Formula  Space group  System  lab value  Method  Remark  Result
cubic K3Bi  Fm-3m  -  a = 8.805 Å (BiF3 type, high-temperature phase, above 673 K); K3Bi (hexagonal, P63/mmc): density = 2.98 g/cm³ (calculated (X-ray) density)  PBEsol  -  mass per unit volume 3.468 g/cm3; ⟨dNN⟩ 3.702 Å; lattice parameter along the a axis 8.549 Å; K-site bond length averaged over the 8 nearest neighbours 3.702 Å
trigonal Pb4SSeTe2  #156  -  -  r2SCAN  -  mass per unit volume 6.313 g/cm3; ⟨dNN⟩ 2.967 Å; lattice parameter along the a axis 5.317 Å; lattice parameter c 25.68 Å; Pb-site bond length averaged over the 4 nearest neighbours 3.056 Å
monoclinic RbKLa2S4  #12  -  -  PBE  -  mass per unit volume 3.628 g/cm3; ⟨dNN⟩ 3.018 Å; lattice parameter along the a axis 15.26 Å; length of lattice vector b 4.314 Å; lattice parameter c 7.475 Å; conventional unit cell angle β 99.34 °
TiS2  P-3m1  -  density = 3.27 g/cm³ (C6), a = 3.409, c = 5.703 Å (powder X-ray diffraction)  PBE+D3(BJ)  -  mass per unit volume 3.460 g/cm3; ⟨dNN⟩ 2.408 Å; lattice parameter along the a axis 3.356 Å; lattice parameter c 5.508 Å; S-site bond length averaged over the 3 nearest neighbours 2.408 Å
AlAsO4  P3121  -  density = 3.36 g/cm³ (trigonal, 293 K, X-ray density), a = 5.022, c = 11.215 Å (α-quartz structure, 173 K, diffraction)  PBEsol  -  mass per unit volume 3.304 g/cm3; ⟨dNN⟩ 1.706 Å; lattice parameter along the a axis 5.050 Å; lattice parameter c 11.33 Å; Al-site bond length averaged over the 4 nearest neighbours 1.759 Å
Ge-IV  -  -  density = 5846 kg/m³ (δ, cubic, metastable, decompressed from high pressure), a = 6.932 Å  PBEsol  -  mass per unit volume 5.780 g/cm3; ⟨dNN⟩ 2.454 Å; lattice parameter along the a axis 6.937 Å; Ge-site bond length averaged over the 4 nearest neighbours 2.483 Å
Sc3B5N8  C2  -  -  PBE  -  mass per unit volume 3.038 g/cm3; ⟨dNN⟩ 1.576 Å; lattice parameter along the a axis 12.55 Å; length of lattice vector b 4.674 Å; lattice parameter c 5.702 Å; conventional unit cell angle β 100.3 °
cubic perovskite SrTiO3  -  (001) in-plane biaxial strain of +1.6%  unstrained SrTiO3 (Pm-3m): density = 5.13 g/cm³ (specific gravity)  LDA  -  mass per unit volume 5.171 g/cm3; ⟨dNN⟩ 2.098 Å; shortest Sr nearest-neighbour distance 2.741 Å; d_max from Sr to its first coordination shell 2.774 Å; out-of-plane strain normal to (001) -0.875 %
alpha′-Ag3In  -  uniaxial strain ∥ [001]: +2%  -  PBE  doubtful: the k-mesh, or the interpolation on it, may be too coarse  mass per unit volume 9.589 g/cm3; ⟨dNN⟩ 2.964 Å; shortest In nearest-neighbour distance 2.964 Å; d_max from In to its first coordination shell 3.010 Å; average strain perpendicular to the loading direction -1.053 %
monoclinic In2B2N3Sb  #8  -  -  PBE  -  mass per unit volume 5.274 g/cm3; ⟨dNN⟩ 1.740 Å; lattice parameter along the a axis 14.09 Å; length of lattice vector b 3.050 Å; lattice parameter c 6.357 Å; conventional unit cell angle β 106.9 °
trigonal In8P2As3Sb3  #156  -  -  PBE  -  mass per unit volume 5.209 g/cm3; ⟨dNN⟩ 2.692 Å; lattice parameter along the a axis 4.445 Å; lattice parameter c 29.26 Å; In-site bond length averaged over the 4 nearest neighbours 2.732 Å
rhombohedral BiAlS3  #161  -  -  PBEsol  -  mass per unit volume 5.269 g/cm3; ⟨dNN⟩ 2.461 Å; lattice parameter along the a axis 6.619 Å; lattice parameter c 16.55 Å; S-site bond length averaged over the 2 nearest neighbours 2.437 Å
cubic Mg3ZnO4  #221  -  -  PBE  -  mass per unit volume 4.306 g/cm3; ⟨dNN⟩ 2.136 Å; lattice parameter along the a axis 4.273 Å; shortest Zn–X distance (X any atom) 2.136 Å
orthorhombic Ta2O5  #55  -  Ta2O5 (β, orthorhombic): density = 8.18 g/cm³  LDA  -  mass per unit volume 6.298 g/cm3; ⟨dNN⟩ 1.850 Å; lattice parameter along the a axis 5.631 Å; length of lattice vector b 11.74 Å; lattice parameter c 3.526 Å; shortest Ta–X distance (X any atom) 1.808 Å
rhombohedral SnCdSeTe  #160  -  -  rVV10  -  mass per unit volume 6.307 g/cm3; ⟨dNN⟩ 3.005 Å; lattice parameter along the a axis 4.352 Å; lattice parameter c 21.07 Å; Cd-site bond length averaged over the 6 nearest neighbours 3.008 Å
1T-VTe2  -  -  a = 3.689, c = 6.405 Å (CdI2 type)  PBE+D3(BJ)  -  mass per unit volume 7.231 g/cm3; ⟨dNN⟩ 2.676 Å; lattice parameter along the a axis 3.575 Å; lattice parameter c 6.353 Å; V-site bond length averaged over the 6 nearest neighbours 2.676 Å
trigonal Sn2Ge5Pb  #156  -  -  r2SCAN  -  mass per unit volume 6.008 g/cm3; ⟨dNN⟩ 2.590 Å; lattice parameter along the a axis 4.247 Å; lattice parameter c 14.29 Å; Pb-site bond length averaged over the 4 nearest neighbours 2.798 Å
rhombohedral RhAl3  #166  -  -  r2SCAN  -  mass per unit volume 5.079 g/cm3; ⟨dNN⟩ 2.603 Å; lattice parameter along the a axis 2.883 Å; lattice parameter c 25.05 Å; Rh-site bond length averaged over the 6 nearest neighbours 2.535 Å
monoclinic YGa3N4  #6  -  -  PBE  -  mass per unit volume 5.524 g/cm3; ⟨dNN⟩ 1.987 Å; lattice parameter along the a axis 5.361 Å; length of lattice vector b 3.366 Å; lattice parameter c 5.900 Å; conventional unit cell angle β 90.62 °
L12 Pt3Pb  #221  -  a = 4.05 Å (AuCu3 I type (L1_2))  PBEsol  -  mass per unit volume 19.55 g/cm3; ⟨dNN⟩ 2.876 Å; lattice parameter along the a axis 4.068 Å; Pb-site bond length averaged over the 12 nearest neighbours 2.876 Å
rhombohedral Mn3Co3C8  #166  -  -  PBE  -  mass per unit volume 5.680 g/cm3; ⟨dNN⟩ 1.865 Å; lattice parameter along the a axis 5.304 Å; lattice parameter c 15.76 Å; C-site bond length averaged over the 4 nearest neighbours 1.938 Å
rhombohedral TaNb6C7  #166  -  -  PBE  -  mass per unit volume 8.658 g/cm3; ⟨dNN⟩ 2.238 Å; lattice parameter along the a axis 3.170 Å; lattice parameter c 54.38 Å; C-site bond length averaged over the 6 nearest neighbours 2.242 Å
cubic Ag  #229  -  Ag (phase not stated): density = 10.5 g/cm³ (293 K, cubic)  PBE  -  mass per unit volume 9.929 g/cm3; ⟨dNN⟩ 2.862 Å; lattice parameter along the a axis 3.304 Å; Ag-site bond length averaged over the 8 nearest neighbours 2.862 Å
HfNbN2  C2/m  R-3m order  -  r2SCAN  -  mass per unit volume 11.15 g/cm3; ⟨dNN⟩ 2.217 Å
hexagonal WSnTe4  #187  -  -  rev-vdW-DF2  -  mass per unit volume 8.005 g/cm3; ⟨dNN⟩ 2.918 Å; lattice parameter along the a axis 3.611 Å; lattice parameter c 14.93 Å; Sn-site bond length averaged over the 6 nearest neighbours 3.086 Å
orthorhombic MgZn2O3  #71  -  -  PBEsol  -  mass per unit volume 5.842 g/cm3; ⟨dNN⟩ 2.116 Å; lattice parameter along the a axis 3.012 Å; length of lattice vector b 4.253 Å; lattice parameter c 9.010 Å; Mg-site bond length averaged over the 6 nearest neighbours 2.112 Å
orthorhombic Fe4Pd  #69  -  -  PBEsol  -  mass per unit volume 9.137 g/cm3; ⟨dNN⟩ 2.418 Å; lattice parameter along the a axis 2.931 Å; length of lattice vector b 4.110 Å; lattice parameter c 19.90 Å; Pd-site bond length averaged over the 8 nearest neighbours 2.554 Å
monoclinic WGeSiO6  #3  -  -  PBE  -  mass per unit volume 3.708 g/cm3; ⟨dNN⟩ 1.697 Å; lattice parameter along the a axis 5.468 Å; length of lattice vector b 5.531 Å; lattice parameter c 5.788 Å; conventional unit cell angle β 103.2 °
rhombohedral Co4AgPdSn2  #160  -  -  PBEsol  -  mass per unit volume 10.07 g/cm3; ⟨dNN⟩ 2.566 Å; lattice parameter along the a axis 4.330 Å; lattice parameter c 20.95 Å; mean first-shell distance at the Co site 2.738 Å
tetragonal SeO2  #136  -  SeO2 (selenolite, tetragonal, P42/mbc): density = 4.161 g/cm³ (299 K, X-ray diffraction)  PBE  -  mass per unit volume 5.059 g/cm3; ⟨dNN⟩ 2.058 Å; lattice parameter along the a axis 4.806 Å; lattice parameter c 3.153 Å; Se-site bond length averaged over the 6 nearest neighbours 2.066 Å
MgPbZn4S6  R3m  -  -  LDA  -  mass per unit volume 4.513 g/cm3; ⟨dNN⟩ 2.351 Å; lattice parameter along the a axis 3.820 Å; lattice parameter c 59.87 Å; Pb-site bond length averaged over the 4 nearest neighbours 2.775 Å
Sn2ZrTiO6  R3m  -  -  r2SCAN  -  mass per unit volume 5.766 g/cm3; ⟨dNN⟩ 2.004 Å; lattice parameter along the a axis 5.749 Å; lattice parameter c 14.27 Å; shortest Sn–X distance (X any atom) 2.217 Å